When unstrained SiC (3C (zinc blende), F-43m) is measured, the highest zone-centre phonon is 797.5 cm⁻¹ (292 K, FTIR reflectance). Within EDIP (force field), 3C-SiC ((001)-plane biaxial strain: +0.5%) (remark: without LO-TO splitting) is found to have a highest zone-center phonon of 1099 cm⁻¹.

trigonal Mg1 O3 Zn2 (P-3m1) (at 6 GPa) was studied in PBE+D4 (remark: without LO-TO splitting), where its highest zone-center phonon equals 578 cm⁻¹.

Within MACE-MPA-0 (machine-learned potential), rhombohedral Co1 Mn1 Ni6 (R-3m) (remark: without LO-TO splitting) is found to have a highest zone-center phonon of 237 cm⁻¹.

When BAs (zinc blende, F-43m) is measured, the highest zone-centre phonon is 697.7 cm⁻¹ (single crystal, Raman spectroscopy). Within PET-OMAD-S (machine-learned potential), wurtzite BAs (P6_3mc) (remark: without LO-TO splitting) is found to have a highest zone-center phonon of 691 cm⁻¹.

trigonal Al3 As1 P2 (P3m1) (-1.5% [0001] uniaxial strain) was studied in SevenNet-0 (machine-learned potential) (remark: without LO-TO splitting), where its highest zone-center phonon equals 416 cm⁻¹.

Within revPBE, delta-TaN (remark: without LO-TO splitting) is found to have a highest zone-center phonon of 387 cm⁻¹.

Within SevenNet-0 (machine-learned potential), an atomically thin sheet of In1 Se1 (remark: without LO-TO splitting) is found to have a highest zone-center phonon of 231 cm⁻¹.

Within PET-OMAD-S (machine-learned potential), tetragonal C1 Ge1 Si2 (P-4m2) ((001)-plane biaxial strain: -1%) (remark: without LO-TO splitting) is found to have a highest zone-center phonon of 640 cm⁻¹.

Experiment gives unstrained Na1 O1 (P-62m) a highest zone-centre phonon of 794 cm⁻¹ (powder, Raman). Within DFT-PBE, orthorhombic Na1 O1 (Immm) (under biaxial strain of -3.6% in the (010) plane, other dimensions fixed) (remark: without LO-TO splitting) is found to have a highest zone-center phonon of 848 cm⁻¹.

Within PET-OMAD-S (machine-learned potential), trigonal Al3 As2 P1 (P3m1) (remark: without LO-TO splitting) is found to have a highest zone-center phonon of 423 cm⁻¹.

GaAl2Sb3 (I-4m2) (-0.5% uniaxial strain along [001]) was studied in DFT-PBEsol (remark: without LO-TO splitting), where its highest zone-center phonon equals 334 cm⁻¹.

trigonal As1 B1 Ga1 Sb1 (P3m1) was studied in SevenNet-l3i5 (machine-learned potential) (remark: without LO-TO splitting), where its highest zone-center phonon equals 661 cm⁻¹.